Computed values

When a 2D form of SnPtSe₄ (+2.4% uniaxial strain in its plane, at right angles to a shortest lattice vector, other dimensions held) is calculated with PBE, the lowest ω_opt(Γ) (< 0 if imaginary) is 78.02 cm⁻¹.

We ran r2SCAN on HfMoCN (P3m1) (-1.2% biaxial strain in the (0001) plane) and found that its computed electronic band gap is 0.00 eV.

When Ca₂SnTiO₆ (Pmm2) is calculated with PBE, the GH is 25.22 GPa, the modulus of elasticity (Hill average) is 69.41 GPa, the Poisson's ratio (Hill) is 0.376, the vL (polycrystal) is 5.403 km/s and the polycrystalline shear wave velocity is 2.408 km/s.

We ran SevenNet-0 (machine-learned potential) on InSc₂N₃ (P3̄m1) (-0.8% biaxial strain in the (0001) plane) and found that its volume is 11.8 Å^3/atom.

When WPN₃ (Amm2) is calculated with PBEsol, the a is 2.755 Å, the cell parameter along the b axis is 5.340 Å, the unit-cell parameter c is 9.056 Å, the D_calc is 6.402 g/cm3, the mean distance to the closest neighbouring atom is 1.710 Å and the distance from tungsten to the closest atom in its first coordination shell is 2.013 Å.

We ran LDA on silver aluminum telluride (AgAlTe₂) (Amm2) and found that its formation enthalpy is -0.12 eV per atom.

When MgMn5Ir2 (Amm2) is calculated with MACE-MPA-0 (machine-learned potential), the volume is 13.5 Å^3/atom.

When LuInGa₂O₆ (P3̄m1) is calculated with r2SCAN, the compression modulus is 194 GPa.

When wurtzite indium antimonide (+2% biaxial strain in the (0001) plane, other dimensions held) is calculated with AM05, the lowest ω_opt(Γ) (< 0 if imaginary) is 32.91 cm⁻¹.

We ran GFN1-xTB (tight binding) on a 2D form of boron nitride (BN) (+1.6% biaxial strain in its plane) and found that its lowest ω_opt(Γ) (< 0 if imaginary) is 707.7 cm⁻¹.

We ran r2SCAN on Mn₃Co₃AsP₂ (P6̄2m) and found that its density of states at the Fermi energy is 0.384 states/eV per atom, its spin polarization near the Fermi level is -38.92 % and its largest local spin magnetic moment μ_spin is 3.334 μ_B.

When 3C-silicon carbide (+3.6% uniaxial strain along [110]) is calculated with Tersoff (force field), the energy difference ΔE with respect to the unstrained lattice is 19.70 meV/atom and the uniaxial normal stress (compression negative) is 17.13 GPa.

We ran rev-vdW-DF2 on a 2D form of GST124 (GeSb₂Te₄) and found that its mean distance to the closest neighbouring atom is 2.981 Å, its thickness t measured between outermost atomic centres is 11.15 Å, its a is 4.238 Å and its mean radius of the first coordination shell around the tellurium site is 3.040 Å.

We ran GLLB-SC on ordered Hf₀.₅Zr₀.₅O₂ (P2₁) (remark: doubtful) and found that its reciprocal of the direction-averaged inverse hole effective mass is 3.289 mₑ.

When 1T-chromium diselenide (+1.5% biaxial strain in the (0001) plane) is calculated with vdW-DF-cx, the N(E) within ~0.2 eV of EF is 0.575 states/eV per atom, the avg. Fermi velocity vF is 3.875 10⁵ m/s, the spin polarization near the Fermi level is 66.61 % and the largest local spin magnetic moment μ_spin is 2.515 μ_B.

When titanium nitride (TiN) is calculated with PW91, the volume is 9.6 Å^3/atom. In the lab, it shows a volume of 9.49 Å³/atom (diffraction).

We ran LDA on CdZn₂Te₃ (P3m1) (+2% uniaxial strain along [1-100], other dimensions held) and found that its me* is 0.07 mₑ.

When AuAlO₂ (I4mm) (at 8 GPa) is calculated with r²SCAN+D3(BJ), the volume is 13.2 Å^3/atom.

When Ti3CoPd2Ge3 (Amm2) (-1% uniaxial strain along [001]) is calculated with PBE, the a is 3.758 Å, the cell parameter along the b axis is 11.47 Å, the unit-cell parameter c is 6.317 Å, the D_calc is 7.725 g/cm3, the mean distance to the closest neighbouring atom is 2.491 Å and the distance from titanium to the closest atom in its first coordination shell is 2.651 Å.

We ran LDA on Pb₃CGe₂ (I4̄m2) and found that its formation enthalpy is 0.81 eV per atom.

When zinc oxide (ZnO) (P4₂/mnm) is calculated with PBE+D3(BJ), the compression modulus is 127 GPa. Experiment gives ZnO (4-coordinated) a bulk modulus of 142.6 GPa.

We ran PBEsol on lead titanate (PbTiO₃) (R32) and found that its computed lowest direct bandgap is 0.414 eV.

When Cs₂Mn₃SiF₁₂ (R3̄m) is calculated with PBE+U, the net magnetic moment μ is 0.28 μ_B/atom.

When ordered Sn₀.₅Ge₀.₅ (P6₃mc) is calculated with LDA, the volume is 28.3 Å^3/atom.